First-principles data

CrFeMn2O6 (Ibca, No. 73) by r2SCAN+U => magnetic moment 0.20 μB per atom
YSeF (P6_3/mmc, No. 194) by DFT (r2SCAN) => formation energy -3.14 eV per atom
γ-TaON by DFT (r2SCAN) => formation energy -2.14 eV per atom
WC-type TaC (P-6m2) by DFT (r2SCAN) => volume 11.6 Å³ per atom; vs lab value: TaC (Fm-3m): volume = 11.04 Å³/atom (diffraction)
NaSn (I41/amd) by DFT (r2SCAN) => density 4.49 g/cm³, energy above competing phases 89 meV/atom, cohesive energy 2.34 eV/atom, states at Fermi level 0.30 per eV per atom
Zn3Li4O5 (I-4m2, No. 119) by DFT (PBE) => bulk modulus 98 GPa
HgCd2O3 (C2/m) by DFT (r2SCAN) => magnetic moment 0.00 μB per atom
KMnCl3 (I4/mcm) by r2SCAN+U+rVV10 => density 2.72 g/cm³, energy above competing phases 12 meV/atom; vs lab value: KMnCl3 (tetragonal perovskite): density = 2.67 g/cm³ (flotation in toluene)
VClF2 (Pnma, No. 62) by DFT (r2SCAN) => density 3.02 g/cm³, cohesive energy 4.59 eV/atom
brucite MgO2H2 (P-3m1, No. 164) by HSE06+D3 => volume 7.7 Å³ per atom; vs lab value: volume = 8.15 Å³/atom (diffraction)
Ni4LaSi (Cmmm, No. 65), double counting: fixed, kelvin: 600 by PBEsol+DMFT at 600 K with a fixed double counting => magnetic ions' share of the states at the poorer edge of the gap by DMFT, taken as 0 if there is no gap or a wide band sets it 0.0 %
cubic TiSrO3 by r2SCAN+U => formation energy -3.46 eV per atom; vs lab value: formation enthalpy = -1672.4 kJ/mol (298 K)
HfUBa2O6 (C2/m, No. 12) by r2SCAN+U => calculated least direct gap 1.69 eV
CrSb (P4/nmm, No. 129) by DFT (r2SCAN) => magnetic moment 0.00 μB per atom
Mn4BaSiP2 (P4/mmm, No. 123) by DFT (r2SCAN) => calculated band gap 0.23 eV
TiEuN2 (R-3m, No. 166) by DFT (r2SCAN) => density 7.73 g/cm³, energy above competing phases 113 meV/atom, cohesive energy 5.65 eV/atom, states at Fermi level 0.53 per eV per atom